Simulation summary

With GW (G0W0 from PBE), we obtain for AlSc3N4 (No. 215) a calculated bandgap of 3.6 eV.
Calculations on the (100) surface of In2TeS (Pmn21) (4.3 Å film) with HSEsol yield a calculated bandgap of 1.7 eV.
Calculations on NiBr2 (No. 166) with LDA yield a calculated bandgap of 0.4 eV. Experiment gives it a band gap of 3.5 eV (single crystal, 100 K, photoconductivity).
With PBEsol, we obtain for a (11-20)-oriented surface of Al4AsSb3 (No. 160) (8.5 Å film) a calculated bandgap of 0.7 eV.
With HSE06@PBE, we obtain for a (11-20)-oriented surface of Na2BaS2 (No. 164) (6.8 Å film) a calculated bandgap of 2.9 eV.
Calculations on the (110) surface of beta1-Cu3Al (Fm-3m) (6.2 Å film) with r²SCAN yield a calculated bandgap of 0.0 eV.
With PBEsol, we obtain for a (0001)-oriented surface of alpha-quartz SiO2 (9.1 Å film) a calculated bandgap of 3.7 eV. Experimentally, bulk SiO2 (quartz, P3121) has a band gap of 9.0 eV (approximate).
With PBEsol, we obtain for a (001) film of HfC (about 14 Å thick, with Nb for the outermost Hf) a calculated bandgap of 0.0 eV.